Calculated properties

formula, space group, system, theory, remark, result, experiment
orthorhombic-I HfO2, "Pbca, #61", "(001)-oriented surface, 10.1-Å-thick slab", HSE06@PBE, -, E_vac − E_CBM 3.31 eV, HfO2 (phase not stated): electron affinity = 2.7 eV
HfZrSi2S2, "Imma, #74", -, PET-MAD-S 1.6+D3(BJ) (machine-learned potential), -, G_Hill 89.42 GPa; aggregate Young's modulus Y (VRH) 219.1 GPa; maximum zone-centre phonon frequency ω_max of the modelled cell 395.5 cm^-1; ZrSiS–HfSiS mixing energy (P4/nmm endmembers as reference) -1.388 meV/atom; Poisson's ratio (Hill) 0.225; longitudinal sound velocity vl (polycrystalline) 6.216 km s⁻¹, -
ZrGeTe, "P4/nmm, #129", "(100)-oriented surface, 5.8-Å-thick slab", GGA-PBEsol, doubtful: it includes the strain energy of another functional's geometry, γ_surf 1.42 J/m^2, -
AgO, "I41/a, #88", "(001)-oriented surface, 9.2-Å-thick slab", GGA-PBEsol, -, avg. NN distance rNN 2.089 Å; vertical distance between the film's topmost and bottommost nuclei 6.592 Å; closest atom–atom distance 2.078 Å, -
InGaS3, "R32, #155", -, PET-MAD-S 1.6 (machine-learned potential), -, bulk modulus 88 GPa, -
ZrSnGeSiO8, "I-4, #82", -, MACE-MPA-0 (machine-learned potential), -, G_Hill 53.44 GPa; aggregate Young's modulus Y (VRH) 146.6 GPa; stiffness matrix element C11 323.3 GPa; stiffness matrix element C12 215.0 GPa; stiffness matrix element C13 123.5 GPa; stiffness matrix element C33 222.1 GPa, -
MgZn3Se4, P-43m, -, rev-vdW-DF2, -, electron band mass 0.10 m_0, -
TiVO4, "Cmmm, #65", "(100)-oriented surface, 12.9-Å-thick slab", GGA-PBE, -, electron work function 5.58 eV, -
tetragonal GeO2, -, "(100)-oriented surface, 8.9-Å-thick slab", HSE06@PBE, -, computed band gap 3.96 eV, "bulk GeO2 (rutile, P42/mnm): optical gap = 5.35 eV (direct-allowed transition)"
InScAlN3, "Cm, #8", -, GGA-PBEsol, -, hole effective mass (harmonic mean over directions) 0.684 m_0, -
VPBr, "P63mc, #186", -, LDA, doubtful, density of electronic states g(E) within roughly 0.4 eV on either side of the Fermi level 0.713 states/eV per atom; spin polarisation in the vicinity of the Fermi level -1.77 %, -
Ag6NbVO8, C2, -, GGA-PBE, doubtful: it includes the strain energy of another functional's geometry, formation enthalpy -1.15 eV per atom, -
MnAu2Al, Fm-3m, "(110) surface, 6.8 Å film", LDA (VWN), doubtful: it includes the strain energy of another functional's geometry, γ_surf 1.41 J/m^2, -
WMoSi4, "P4/mmm, #123", "(101)-oriented surface, 8.9-Å-thick slab", GGA-PBE, doubtful: it includes the strain energy of another functional's geometry, γ_surf 2.22 J/m^2, -
HfZrSi2, Pmn21, -, PET-OMAD-S (machine-learned potential), -, lowest optical phonon frequency at Γ (imaginary shown as negative) 112.3 cm^-1, -
rhombohedral Al4C3, -, "neutral V_Al defect (site 1 of 2), 28-site supercell", LDA, doubtful, total spin moment per cell 0.008 μB; maximum site-projected spin moment 0.001 μB, -
InVC2, P63mc, -, GGA-PBEsol, without LO-TO splitting, maximum zone-center phonon frequency (no LO-TO splitting) 876 cm^-1, -
zinc-blende AlP, -, -, PET-OMat-S (machine-learned potential), -, G_Hill 47.55 GPa; aggregate Young's modulus Y (VRH) 119.5 GPa; stiffness matrix element C11 125.8 GPa; stiffness matrix element C12 60.16 GPa; stiffness matrix element C44 60.99 GPa; Poisson's ratio (Hill) 0.257, -
TiTaNbC3, "I4mm, #107", "Zr_Ta defect, 1 of 5 replaced", LDA, -, density of electronic states g(E) within roughly 0.4 eV on either side of the Fermi level 0.316 states/eV per atom, -
Ca2In2O5, "Ima2, #46", "Ge_In defect (4-fold site), 1 of 8 replaced", GGA-PBE, -, energy of substitution 0.15 eV, -
GeSiP2, -, "Se substituting for P (site 5 of 6) in a sheet, 16.7% Se", PBE+D3, doubtful, electron work function 4.14 eV, -
ZB GaAs, -, "Si_As defect, 12.5% Si doping", r²SCAN, -, computed largest gap near EF 0.834 eV; computed E_LUMO − E_HOMO 0.000 eV, "undoped GaAs (zincblende, F-43m): band gap = 1.42 eV (300 K, spectroscopic ellipsometry)"
rock-salt LuSe, "Fm-3m, #225", "(110)-oriented surface, 8.0-Å-thick slab", PBE+D3, -, density of electronic states g(E) within roughly 0.2 eV on either side of the Fermi level 0.554 states/eV per atom, -
PdNiSi, "P31m, #157", "Sn_Si defect (next to 3 Ni and 6 Pd), 1 of 9 replaced", optB88-vdW, doubtful: it includes the strain energy of another functional's geometry, energy of substitution 0.86 eV, -
SrMg2Bi2, "P-3m1, #164", "(11-20)-oriented surface, 7.3-Å-thick slab", GGA-PBE, -, avg. NN distance rNN 3.007 Å; vertical distance between the film's topmost and bottommost nuclei 5.263 Å; closest atom–atom distance 2.894 Å, -
Sn2SSeTe2, "P3m1, #156", "Bi_Te defect (site 1 of 2), 1 of 8 replaced", MACE-MPA-0 (machine-learned potential), doubtful: it includes the strain energy of another functional's geometry, energy of substitution 0.26 eV, -
La2YScO6, "R3, #146", -, HSE06, doubtful: it includes the strain energy of another functional's geometry, Y3ScO6–La3ScO6 mixing energy (R3 endmembers as reference) -43.92 meV/atom, -
MgZnSi2N4, "Pc, #7", "neutral V_N defect (site 4 of 4), 32-site supercell", GGA-PBE, -, largest atomic shift in the host crystal 0.130 Å, -
Zn5SSe3Te, "Imm2, #44", -, SevenNet-l3i5 (machine-learned potential), -, atomic volume 24.1 Å³/atom, -
ScGaAl2O6, "R3, #146", "neutral Ga_Sc defect, 40-site supercell", revPBE, -, computed largest gap near EF 4.433 eV; computed E_LUMO − E_HOMO 4.433 eV, -
WMoSe4, "Pmma, #51", "sheet, 4-layer", PBE+D3(BJ), -, E_vac − E_CBM 3.98 eV, -
CuBiSCl2, "Cmcm, #63", -, PET-MAD-S 1.6 (machine-learned potential), -, atomic volume 21.8 Å³/atom, volume = 21.81 Å³/atom (diffraction)